DFT results

Compound, Space group, System, Theory, Result, experiment
PbGe4O9, C2, -, GW (G₀W₀@r2SCAN), calculated smallest direct gap 5.540 eV, -
anatase titanium(IV) oxide, -, -, B3LYP, calculated smallest direct gap 4.335 eV, smallest direct gap 3.5 eV (anatase)
gamma-tungstia, -, (010)-plane biaxial strain: +0.5%, HSE06 hybrid DFT, calculated smallest direct gap 2.648 eV, "unstrained WO3 (P21/c): smallest direct gap 3.5 eV (direct optical gap, photoelectrochemical)"
PbCl2-type cadmium difluoride, -, (010)-plane biaxial strain: +3%, DFT (PBEsol), calculated smallest direct gap 2.683 eV, unstrained CdF2 (Fm-3m): smallest direct gap 8.7 eV
ZnAl4As4S, "R3m, #160", "(0001) plane strained biaxially by -3.6%, remaining dimensions unchanged", HSE06 hybrid DFT, "calculated smallest direct gap 2.364 eV; hole mass (harmonic mean over directions) 0.343 m_e; energy relative to the unstrained cell 36.02 meV/atom; mean in-plane stress, positive in tension -7.702 GPa", -
C24H15F6O8PS8, "P-1, #2", -, HSE06+D3(BJ), calculated smallest direct gap 0.264 eV, -
wurtzite ZnO, P63mc, +1.2% biaxial strain in the (10-10) plane, r2SCANh, calculated smallest direct gap 2.037 eV, unstrained ZnO (P63mc): band gap 3.3 eV (298 K)
NaLiMgZrSe4, P2/m, -0.5% uniaxial strain along [100], DFT (PBEsol), calculated smallest direct gap 0.447 eV, -